DFT results

## BaZn2GaSn [Fmm2]
r2SCAN+D3(BJ) results
volume per atom: 23.3 Å^3/atom

## W3Fe [Cmmm]
r2SCAN meta-GGA results
volume per atom: 15.0 Å^3/atom

## ordered Mg0.25Cd0.25Zn0.5S [Cm]
MACE-MPA-0 (machine-learned potential) results
volume per atom: 22.3 Å^3/atom

## SrRhGe3 [I4mm], under 2.5 GPa
vdW-DF2 results
volume per atom: 22.1 Å^3/atom

## PtSSe [C2/m], under biaxial strain of -1.2% in the (100) plane
PET-OMat-S+D3(BJ) (machine-learned potential) results
volume per atom: 20.1 Å^3/atom

## SbAlO3 [R3m]
r2SCAN+D3(BJ) results
volume per atom: 11.2 Å^3/atom

## LaTaSe4 [Cmc21]
MACE-MPA-0 (machine-learned potential) results
volume per atom: 26.9 Å^3/atom

## SnPbC2Si8 [P1]
HISS results
volume per atom: 18.0 Å^3/atom

## ordered SrAg3Al0.5Ga1.5 [P-6m2]
HSE06 hybrid DFT results
volume per atom: 21.2 Å^3/atom

## SiTe2 [Ibam]
optPBE-vdW results
volume per atom: 36.5 Å^3/atom

## ZrCoNiSi2 [I-4m2]
PET-OMat-S (machine-learned potential) results
volume per atom: 13.6 Å^3/atom

## ordered In0.5Ga0.5Te [P4/mmm], under 3 GPa
r2SCAN meta-GGA results
volume per atom: 26.4 Å^3/atom

## Cd2SrO3 [P-3m1]
DFT-LDA results
volume per atom: 13.5 Å^3/atom

## GeS2 (germanium disulfide) [Ibam]
PET-OMAD-S+D3(BJ) (machine-learned potential) results
remark: doubtful: it relaxed to a cell whose proportions differ from the given one's by over 8%
volume per atom: 23.3 Å^3/atom
experiment: GeS2 (I-42d): volume = 22.88 Å³/atom (diffraction)

## ordered PdAl0.75In1.25 [P-43m]
GGA-PBEsol results
volume per atom: 19.9 Å^3/atom

## ordered ZnAl0.5In1.5O4 [R-3m]
SevenNet-0 (machine-learned potential) results
volume per atom: 12.4 Å^3/atom

## ordered Ba0.75Ca0.25Se [P4/mmm], -3% [110] uniaxial strain
r2SCAN meta-GGA results
volume per atom: 33.7 Å^3/atom

## Rb2InBr5 [P4/mmm]
GGA-PBEsol results
volume per atom: 38.0 Å^3/atom

## Ge2SSeTe2 [Imm2]
DFT-LDA results
volume per atom: 23.2 Å^3/atom

## CdZn3Se3Te [Pmm2], +1.2% uniaxial strain along [010]
HSE06 hybrid DFT results
volume per atom: 26.1 Å^3/atom

## ScPtCuIn [F-43m]
r2SCAN meta-GGA results
volume per atom: 16.9 Å^3/atom

## Al5P2As2Bi [R3m]
optB88-vdW results
volume per atom: 24.0 Å^3/atom

## Au2SnTe3 [Cmc21]
vdW-DF-cx results
remark: doubtful: the cells may differ in a second way, such as a distortion that only some of them made, so their differences needn't come from the stated change
volume per atom: 33.2 Å^3/atom

## V3Zn6Al2Ga [C2/m]
DFT-LDA results
volume per atom: 13.1 Å^3/atom